Simulation summary

DSH predicts that MoF6 (molybdenum hexafluoride) [P-31m, No. 162] (at 2 GPa) has a theoretical smallest direct gap of 8.949 eV.
HSE06 predicts that Co2O3 [Ia-3] has a theoretical smallest direct gap of 3.011 eV.
HSE06 predicts that Ba6HfTi3O14 [Amm2, No. 38] has a theoretical smallest direct gap of 3.420 eV.
PBEsol predicts that LaCuSTe [R-3m] (on the lattice of YCuSTe) has a theoretical smallest direct gap of 0.894 eV.
HSE06 predicts that LiYTi2O6 [R3, No. 146] (same cell size and shape as LiScTi2O6) has a theoretical smallest direct gap of 4.949 eV.
HISS gives BaAu2SnTe3Se [P1, No. 1] a theoretical smallest direct gap of 1.486 eV and a hole mass (harmonic mean over directions) of 0.561 m_e.
As measured, unstrained Al4SiC4 (hexagonal wurtzite-type Al4SiC4, P63mc) has a smallest direct gap of 3.2 eV (phase modulated spectroscopic ellipsometry). WC predicts that Al4SiC4 [P6_3mc, No. 186] (under uniaxial strain of +1% in the [0001] direction) has a theoretical smallest direct gap of 1.720 eV.
r2SCAN predicts that BaPbTi2O6 [Pmm2, No. 25] has a theoretical smallest direct gap of 2.422 eV.
As measured, LaTaN2O (alloy, Imma) has a band gap of 2.0 eV (optical measurement). mBJ predicts that LaTaN2O [P3221] has a theoretical smallest direct gap of 2.280 eV.
r2SCAN predicts that NaSbV4O12 [P-1] (+1% biaxial strain in the (001) plane) has a theoretical smallest direct gap of 1.664 eV.
HSE06 predicts that WOBr4 (tungsten oxytetrabromide) [I4, No. 79] (biaxially strained by -0.75% in the (001) plane) has a theoretical smallest direct gap of 1.771 eV.
TM gives HgTa2O6 [P4_2/mnm, No. 136] (biaxially strained by +3% in the (001) plane) a theoretical smallest direct gap of 2.173 eV.